Experiment gives CaSe (Fm-3m) an electron affinity of 2.32 eV (temperature dependence of conductivity and thermionic emission).
Task: estimate the BLYP result for the (001) surface plane of B1 CaSe (8.9 Å thin film).
Answer: electron affinity (EA) 2.2 eV

Task: estimate the LAK result for MgZnCd4O6 (Cm).
Answer: computed band gap 0.9 eV

Task: estimate the PBEsol result for the (11-20) surface plane of AlBNP (P3m1) (9.5 Å thin film).
Answer: electron affinity (EA) 3.5 eV

Task: estimate the RPBE result for a neutral vacant indium site (site 1 of 3) in ScIn3O6 (R3) (30 atoms per supercell).
Answer: net μ_spin per cell 3 Bohr magnetons and max. atomic spin moment ms 0.459 Bohr magnetons

Task: estimate the PBE+D3(BJ) result for phosphorus replacing sulfur in In3GaSe3S (P3m1) (substitution level 1/4) (remark: doubtful: the moment doesn't fit the electron count, so bands are partly filled on this k-mesh).
Answer: net μ_spin per cell 0.557 Bohr magnetons and max. atomic spin moment ms 0.063 Bohr magnetons

Q: What does r2SCAN give for the (110) surface plane of FeNiP4 (P2/m) (10.0 Å thin film) (remark: doubtful: it includes the strain energy of another functional's geometry)?
A: The γ_surf is 1.1 J m-2.

Task: estimate the PBEsol result for the (110) surface of NiCuAl2 (P4/mmm) (6.1 Å film).
Answer: vacuum work function 4.7 eV

Q: What does PBE+D3(BJ) give for Sn5Ge4Si (Cm)?
A: The D(E) averaged from about 0.4 eV below to about 0.4 eV above EF is 0.098 states/eV per atom.

Q: What does PBEsol give for InAl2N2P (P3m1)?
A: The D(E) averaged from about 0.4 eV below to about 0.4 eV above EF is 0.080 states/eV per atom.

Task: estimate the PBEsol result for the (100) surface plane of CoNiCu (Imm2) (3.7 Å thin film).
Answer: γ_surf 2.5 J m-2

Q: What does PBEsol give for a (100) thin film of Ag2NiSn (slab thickness of about 9 Å, surface indexed in the ordered cell)?
A: The a-axis lattice constant is 4.811 angstrom, the b is 5.888 angstrom, the average nearest-neighbor distance is 2.690 angstrom and the thickness between the outermost atoms is 7.118 angstrom.

Task: estimate the PBE result for Hf2RuNi (P4/mmm).
Answer: elastic tensor component C33 244.2 GPa and elastic tensor component C44 61.28 GPa